First-principles data

C3 N2 Zr8 in C2/m, P substituting for C (P_C) (site 2 of 2), 1 in 6 by GGA-PBEsol => density of states within about 0.4 eV of the Fermi level 0.444 states/eV per atom
MgScGa in Pnma, (001) surface, 4.1 Å film by r²SCAN => work function 3.6 eV
Cd4 S4 Se1 Zn1(010) surface in Imm2, 8.1 Å film by r2SCAN+D3(BJ) => ionization energy 6.0 eV
zirconium orthosilicate (ZrSiO4) in I41/amd, C substituting for O (C_O), 1 in 24 by r²SCAN => computed widest gap near the Fermi level 1.794 eV, computed gap between filled and empty levels 1.794 eV; vs lab value: undoped ZrSiO4 (I41/amd): band gap 7.1 eV (estimate from synchrotron-excited luminescence spectra)
Mo3 Nb1 Ta2(110) surface in P4/mmm, 4.5 Å film by PET-OMat-S (machine-learned potential) => surface energy 2.5 J/m2
Nb3V4Sn2 in P-3m1 by r2SCAN+SOC (remark: doubtful: it includes the strain energy of another functional's geometry) => formation energy -0.1 eV/atom
Ba1 Ga4 Pd2 Rh1(11-20) surface in R-3m, 10.6 Å film by r²SCAN => surface energy 0.9 J/m2
S1 Se5 Zr3 in P3m1, Y substituting for Zr (Y_Zr) (site 1 of 3), 1 in 12 by r2SCAN+rVV10 (remark: doubtful) => substitution energy 0.0 eV
monoclinic Ga2S3 in Cc, Na substituting for Ga (site 2 of 2), 1 in 12 by PET-OMat-S (machine-learned potential) => substitution energy 0.7 eV
Ti3NbCo4Si4 in Pm by GGA-PBEsol => formation energy -0.4 eV/atom
ordered Ge1.5Si3.5C in P3m1, neutral Ge vacancy (V_Ge) (next to 4 Si), 48-atom cell by GGA-PBEsol => density of states within about 0.4 eV of the Fermi level 0.173 states/eV per atom
Mg1 Pb2 Se5 Sn2(100) surface in Imm2, 8.3 Å film by LAK => electron affinity 3.2 eV